First-principles data

cubic calcium titanate (Pm-3m) was studied in r²SCAN, where its first-order pressure coefficient of the electronic gap equals 10.9 meV/GPa, its calculated ∂Eg/∂(ln V) equals -2.13 eV, its calculated rate of change of the minimum vertical gap with the natural logarithm of volume equals -1.58 eV and its bulk modulus (K) equals 195 GPa. When CaTiO3 (Pnma) is measured, the bulk modulus is 170 GPa (in situ X-ray diffraction equation of state). β-K2CO3 (C2/c) was studied in r²SCAN, where its first-order pressure coefficient of the electronic gap equals 171 meV/GPa, its calculated ∂Eg/∂(ln V) equals -5.64 eV, its calculated rate of change of the minimum vertical gap with the natural logarithm of volume equals -5.64 eV and its bulk modulus (K) equals 33.0 GPa. cubic cesium lithium molybdate was studied in r²SCAN, where its first-order pressure coefficient of the electronic gap equals 20.4 meV/GPa, its calculated ∂Eg/∂(ln V) equals -0.75 eV, its calculated rate of change of the minimum vertical gap with the natural logarithm of volume equals -0.75 eV and its bulk modulus (K) equals 36.6 GPa. Within r²SCAN+U, cobalt indate (Fd-3m) is found to have a first-order pressure coefficient of the electronic gap of 9.0 meV/GPa, a calculated ∂Eg/∂(ln V) of -1.42 eV, a calculated rate of change of the minimum vertical gap with the natural logarithm of volume of -1.42 eV, a fractional change in magnetic moment per fractional change in volume of 0.03 and a bulk modulus (K) of 157 GPa. Within r²SCAN, SrAg3Ti4O12 (Im-3) is found to have a first-order pressure coefficient of the electronic gap of -0.7 meV/GPa, a calculated ∂Eg/∂(ln V) of 0.15 eV, a calculated rate of change of the minimum vertical gap with the natural logarithm of volume of 0.31 eV, a fractional change in magnetic moment per fractional change in volume of 0.34 and a bulk modulus (K) of 208 GPa. Within r²SCAN+rVV10, NaCaHgSb (F-43m) is found to have a first-order pressure coefficient of the electronic gap of -13.7 meV/GPa, a calculated ∂Eg/∂(ln V) of 0.49 eV, a calculated rate of change of the minimum vertical gap with the natural logarithm of volume of 0.49 eV and a bulk modulus (K) of 36.1 GPa. BaGd2PtO5 (P4/mbm) was studied in r²SCAN, where its first-order pressure coefficient of the electronic gap equals 5.2 meV/GPa, its calculated ∂Eg/∂(ln V) equals -0.74 eV, its calculated rate of change of the minimum vertical gap with the natural logarithm of volume equals -1.22 eV, its fractional change in magnetic moment per fractional change in volume equals 0.02 and its bulk modulus (K) equals 144 GPa. K3InP2 (Ibam) was studied in r²SCAN+rVV10, where its first-order pressure coefficient of the electronic gap equals 166 meV/GPa, its calculated ∂Eg/∂(ln V) equals -3.35 eV, its calculated rate of change of the minimum vertical gap with the natural logarithm of volume equals -3.35 eV and its bulk modulus (K) equals 20.2 GPa.